compound; symmetry; case; theory; remark; result; experiment
MgPbHgSnTe4; P2/m; -; SG4; -; electronic DOS in a window of about ±0.2 eV centered on the Fermi energy 0.244 states/eV per atom; -
ScRu2Si2; I4/mmm; -; r2SCAN+rVV10; -; electronic DOS in a window of about ±0.4 eV centered on the Fermi energy 0.463 states/eV per atom; -
intermetallic Nb4Pt; C2/m; -; MACE-MPA-0 (machine-learned potential); -; bulk modulus K 214 GPa; -
K2TiTeO6; Fm-3m; -; DFT (PBEsol); -; atomic volume 12 Å³ per atom; -
Be3ZnSeTe3; Pm; (100) biaxial strain, ε∥ = +2%, ε⊥ = 0; PET-OMAD-S (machine-learned potential); -; lowest ω_opt(Γ) (< 0 if imaginary) 54.15 cm-1; -
Se; Cmcm; -; DFT-LDA; without LO-TO splitting; highest phonon wavenumber at q = 0 (without LO–TO splitting) 369 cm-1; Se (trigonal, P3121): highest zone-centre phonon 233 cm⁻¹ (vibrational spectroscopy)
yttrium rhodium nickel boride YRh2NiB; P4/mmm; -; r2SCAN+rVV10; -; electronic DOS in a window of about ±0.2 eV centered on the Fermi energy 0.059 states/eV per atom; -
Nb3RuCN3; Pm; -; optPBE-vdW; -; electronic DOS in a window of about ±0.2 eV centered on the Fermi energy 0.420 states/eV per atom; -
strontium gallium sulfide SrGa2S4; I422; -; DFT (PBEsol); -; "harmonic mean of the directional hole effective masses 0.828 m_e; arithmetic mean of the Voigt and Reuss shear moduli 24.04 GPa; E_Hill 59.74 GPa; c11 60.70 GPa; c12 22.78 GPa; c13 18.95 GPa"; -
strontium ruthenium copper silicide SrRuCuSi2; I-4m2; -; HSE06 hybrid DFT; -; electronic DOS in a window of about ±0.2 eV centered on the Fermi energy 0.487 states/eV per atom; -
intermetallic CoAgNi4Ga2; I4/mmm; -; vdW-DF-cx; -; magnetic moment per atom 0.2 μ_B/atom; -
BaGe3Si; I4mm; -; DFT (PBEsol); -; "electronic DOS in a window of about ±0.2 eV centered on the Fermi energy 0.412 states/eV per atom; c11 78.16 GPa; c12 50.48 GPa; c13 42.53 GPa; c33 60.78 GPa; c44 -5.41 GPa"; -
Zr2TiSiO8; C222; -; PET-OMAD-S (machine-learned potential); -; atomic volume 12 Å³ per atom; -
ZrCo2As2; I4/mmm; on the lattice of ZrCo2P2; HSE06 hybrid DFT; -; lowest ω_opt(Γ) (< 0 if imaginary) 161.2 cm-1; -
gallium aluminum phosphide Ga3AlP4; R3m; -; r2SCAN meta-GGA; without LO-TO splitting; highest phonon wavenumber at q = 0 (without LO–TO splitting) 455 cm-1; -
Au2ZnSiTe4; I-42m; -; optB88-vdW; -; lowest ω_opt(Γ) (< 0 if imaginary) -30.52 cm-1; -